- SrPtAs [P63/mmc, No. 194], -3.6% uniaxial deformation along [1-100]: DFT (PBE) volume 24.0 Å³ per atom
- Ho2Mn3B6 [Cmmm, No. 65]: DFT (PBE) volume 10.8 Å³ per atom
- ordered GaP0.5As0.5 [Cm, No. 8]: PET-OMat-S (machine-learned potential) volume 22.3 Å³ per atom
- CsAg3O2 [P-3m1, No. 164], biaxially strained by +0.8% in the (0001) plane: PET-OMat-S (machine-learned potential) volume 27.9 Å³ per atom
- 2H-SiC [P63mc], +1.5% biaxial strain in the (0001) plane: GFN1-xTB (tight binding) volume 11.6 Å³ per atom [experiment: unstrained SiC (P63mc): volume 10.34 Å³/atom (diffraction)]
- RuRhAl2 [P2/m, No. 10]: r2SCAN meta-GGA volume 13.2 Å³ per atom
- TaMo3S5Se3 [Pm, No. 6], -1.5% uniaxial deformation along [001]: PBE+D3(BJ) volume 18.3 Å³ per atom
- tetragonal perovskite barium titanium oxide, biaxially strained by -1.5% in the (100) plane: DFT (PBEsol) volume 12.4 Å³ per atom [experiment: unstrained BaTiO3 (P4mm): volume 12.81 Å³/atom (298 K, diffraction)]
- In4N2PAs [Pm, No. 6]: DFT (PBEsol) volume 20.7 Å³ per atom
- In2GaB2P5 [R3m, No. 160]: PET-OMat-S (machine-learned potential) volume 18.9 Å³ per atom
- RuIrNi2Al4 [R-3m]: SevenNet-0 (machine-learned potential) volume 12.9 Å³ per atom
- ordered Hf0.25Zr0.75Se2 [P-3m1, No. 164]: r2SCAN+rVV10 volume 25.5 Å³ per atom
- ordered Hf0.2Ti0.8N [I4/m, No. 87], -0.8% uniaxial deformation along [100]: DFT (PBE) volume 10.0 Å³ per atom
- MgLiBi [P4/nmm]: PET-OMat-S (machine-learned potential) volume 23.5 Å³ per atom
- HfZr2N3 [P-3m1, No. 164], +0.5% uniaxial deformation along [11-20]: PET-OMat-S (machine-learned potential) volume 12.0 Å³ per atom
- ordered GeS0.25Se0.75 [Pm, No. 6], -1% uniaxial deformation along [100]: r2SCAN+rVV10 volume 22.9 Å³ per atom
- Tl2201 [I4/mmm, No. 139], biaxially strained by -1.5% in the (100) plane: DFT (PBE) volume 16.2 Å³ per atom [experiment: unstrained Tl2Ba2CuO6 (Cmce): volume 15.87 Å³/atom (diffraction)]
- GaAlO3 [R3m, No. 160]: MACE-MPA-0 (machine-learned potential) volume 11.1 Å³ per atom
- Hf3Ta2WN6 [P-6, No. 174], +1.2% uniaxial deformation along [1-100]: DFT (PBE) volume 12.0 Å³ per atom
- ordered CuGa0.25Al1.75 [R3m, No. 160]: DFT (PBEsol) volume 15.7 Å³ per atom
- HfWFe2 [P4/mmm, No. 123]: SevenNet-l3i5 (machine-learned potential) volume 14.6 Å³ per atom
- GdYPt2Sn2 [R3m, No. 160]: DFT (PBEsol) volume 23.8 Å³ per atom
- TiSiC2 [P3m1]: SCAN volume 11.6 Å³ per atom
- ordered AlP0.5As0.5 [P-4m2, No. 115]: DFT (PBE) volume 22.1 Å³ per atom